Simulation summary

As measured, ZnFe2O4 (Fd-3m) has an ordered moment of 3 μB (single crystal, for Fe, 6 K, single-crystal neutron diffraction). As measured, ZnFe2O4 (spinel, Fd-3m) has a saturation magnetisation of 0.197 T (film, nanostructure, sputtered, annealed 400 C in air, nanocrystalline, cation-disordered, field in plane).
Task: estimate the r2SCAN+U result for spinel ZnFe2O4 (space group Fd-3m).
Answer: maximum local moment m_max 4.01 Bohr magnetons, magnetic polarization J 0.00 T and E(lowest non-FM order) − E(FM) -6 meV per magnetic atom

Experiment gives KAgF4 (I4/mcm) a volume of 16.46 Å³/atom (diffraction).
Task: estimate the DFT-r2SCAN result for KAgF4 (space group I4/mcm).
Answer: mean atomic volume 16.4 Å^3/atom

Task: estimate the r2SCAN+rVV10 result for the (101) surface of Si2BP (space group I-42d) (remark: may be polar).
Answer: surface formation energy 1.91 J m⁻²

Task: estimate the DFT-r2SCAN result for CuCd2GaTe4 (space group I-4).
Answer: magnetic moment 0.00 μ_B/atom

Q: What does DFT-r2SCAN give for Ti4Ni2C (space group Fd-3m)?
A: The density is 5.83 g/cm³, the ΔE vs. competing phases is -11 meV/atom, the cohesive energy is 5.66 eV/atom and the total DOS at the Fermi energy is 0.87 per eV per atom.

Task: estimate the DFT-r2SCAN result for a (100)-oriented surface of pyrite-type NiAs2 (space group Pa-3) (NSP calculation).
Answer: surface formation energy 0.84 J m⁻²

Task: estimate the DFT-HSE06 result for AlNbO4 (space group C2/m).
Answer: calculated band gap 3.23 eV

Q: What does TASK give for Ca2TiO4 (space group I4/mmm)?
A: The TASK-calculated energy separation between the lowest direct gap and the fundamental gap is 0.28 eV.

Task: estimate the r2SCAN+rVV10 result for TlScSe2 (space group R-3m).
Answer: bulk modulus B_0 51 GPa

Q: What does DFT-r2SCAN give for Nd3CoP2 (space group Pnma) (remark: 4f moments left out)?
A: The magnetic moment is 0.00 μ_B/atom.

Q: What does r2SCAN+rVV10 give for NaGeSbTe3 (space group P3m1)?
A: The bulk modulus B_0 is 37 GPa.

In the lab, Cu3PS4 (Pmn21) shows a volume of 17.52 Å³/atom (diffraction).
Q: What does DFT-r2SCAN give for Cu3PS4 (space group Pmn2_1)?
A: The mean atomic volume is 17.1 Å^3/atom.

Task: estimate the DFT-r2SCAN result for a (10-10)-oriented surface of MnAl3 (space group P-6m2).
Answer: surface formation energy 1.31 J m⁻²

Task: estimate the DFT-r2SCAN result for KBaAlH6 (space group Pnma).
Answer: magnetic moment 0.00 μ_B/atom

Task: estimate the DFT-r2SCAN result for antiperovskite Ca3BiN.
Answer: ΔE_f -1.22 eV/atom

Task: estimate the DFT-HSE06 result for Cu2Ga2Te3Se (space group C2).
Answer: calculated band gap 1.32 eV